Simulation summary

Within r2SCAN+rVV10, Zr$_2$CAs (P6$_3$/mmc, no. 194) is found to have a calculated density of 6.82 g/cm^3, an energy above the lowest-energy combination of other phases of 27 meV atom⁻¹, a cohesive energy (E$_{coh}$) of 6.85 eV atom⁻¹ and a Fermi-level density of states of 0.52 per eV per atom.

SrNi$_2$(PO$_4$)$_2$·2H$_2$O (C2/m, no. 12) was studied in r²SCAN, where its energy of the first peak relative to the first inflection point equals 5.0 eV.

Ag$_3$Zn$_2$SbO$_6$ (R-3c, no. 167) was studied in HSE06 with spin-orbit coupling, where its n-side electron DOS mass equals 0.39 m_0 and its computed minimum direct gap minus fundamental gap equals 0.03 eV.

Within r2SCAN with the gap of HSE06, with independent particles, Ba$_2$NiTeO$_6$ (R-3m, no. 166) is found to have a thin-film extinction coefficient (k) at λ = 193 nm of 0.39, a film refractive index at 193 nm of 2.17 and a thickness needed to block 193 nm light to OD 3 of 268 nm.

ZnHfN$_2$ (P3m1, no. 156) was studied in evGW0 from r2SCAN, where its minimum vertical QP gap in eigenvalue-only self-consistent GW with fixed W (evGW0) equals 3.84 eV.

ZnSc$_2$S$_4$ thiospinel was studied in HSEsol, where its computed lowest direct bandgap equals 1.43 eV, its calculated density equals 3.34 g/cm^3 and its energy above the lowest-energy combination of other phases equals 2 meV atom⁻¹. As measured, it has a band gap of 2.07 eV (powder, diffuse reflectance).

Within Boltzmann equation in the hybrid HSE06, TlMoO$_2$(PO$_4$) (Fddd, no. 70) is found to have an average phonon linewidth-to-frequency ratio at 300 K from the Boltzmann transport equation with HSE06 of 9.40 %.

Rh$_2$O$_3$(II) was studied in DD-r2SCANH with spin-orbit coupling, where its computed band gap equals 1.67 eV. As measured, Rh2O3 (I, R-3c) has a band gap of 1.4 eV.

SrLaGaO$_4$ (P2$_1$2$_1$2$_1$, no. 19) was studied in r²SCAN, where its formation energy equals -2.99 eV atom⁻¹.

Na$_3$Ga$_3$Te$_2$O$_{12}$ (Ia-3d, no. 230) was studied in r²SCAN, where its computed Kane energy parameter of the lowest vertical band-to-band transition equals 0.00 eV.

InAlO$_3$ (R-3, no. 148) was studied in r²SCAN, where its formation energy equals -2.52 eV atom⁻¹.

Within r2SCAN+D4, a (10-3) slab of TiS$_3$ (P2$_1$/m, no. 11) is found to have a surface energy γ of 0.28 J m⁻².